Computed values

DFT-r2SCAN predicts that Co4FeMnTi2 (space group #123) has a maximum on-site magnetic moment of 3.45 μB, a saturation magnetisation μ_0M_s of 1.27 T, a spin polarization ratio at the Fermi energy (absolute value) of 71 % and an energy by which FM order is favored over the best competing order of 105 meV per magnetic atom.
DFT-r2SCAN gives LaMnNi3Pd (space group #194) a maximum on-site magnetic moment of 3.72 μB, a saturation magnetisation μ_0M_s of 0.63 T, a spin polarization ratio at the Fermi energy (absolute value) of 43 % and an energy by which FM order is favored over the best competing order of 22 meV per magnetic atom.
DFT-r2SCAN gives ClF2Fe (space group #136) a maximum on-site magnetic moment of 3.89 μB, a saturation magnetisation μ_0M_s of 0.00 T and an energy by which FM order is favored over the best competing order of -115 meV per magnetic atom.
DFT-r2SCAN gives A15 SnZr3 (space group #223) a maximum on-site magnetic moment of 0.17 μB, a saturation magnetisation μ_0M_s of 0.13 T, a spin polarization ratio at the Fermi energy (absolute value) of 17 % and an energy by which FM order is favored over the best competing order of 7 meV per magnetic atom.
r²SCAN+U+rVV10 gives Cl6FeW (space group #146) a maximum on-site magnetic moment of 3.98 μB, a saturation magnetisation μ_0M_s of 0.00 T and an energy by which FM order is favored over the best competing order of -191.8 meV per magnetic atom.
r²SCAN+rVV10 gives NbI3 (niobium triiodide) (space group #12) a maximum on-site magnetic moment of 1.14 μB, a saturation magnetisation μ_0M_s of 0.00 T and an energy by which FM order is favored over the best competing order of -46 meV per magnetic atom.
r²SCAN+U+rVV10 predicts that CsFeGeO4 (space group P63) has a maximum on-site magnetic moment of 3.79 μB, a saturation magnetisation μ_0M_s of 0.00 T and an energy by which FM order is favored over the best competing order of -14 meV per magnetic atom.
DFT-PBE predicts that MnInO3 (indium manganite) (space group #62) has a maximum on-site magnetic moment of 3.29 μB, a saturation magnetisation μ_0M_s of 0.84 T, a spin polarization ratio at the Fermi energy (absolute value) of 92 % and an energy by which FM order is favored over the best competing order of 5 meV per magnetic atom. In experiments on MnInO3 (P63cm), the ordered moment is 3.25 μB (for Mn, at 1.5 K, by neutron diffraction, on a powder).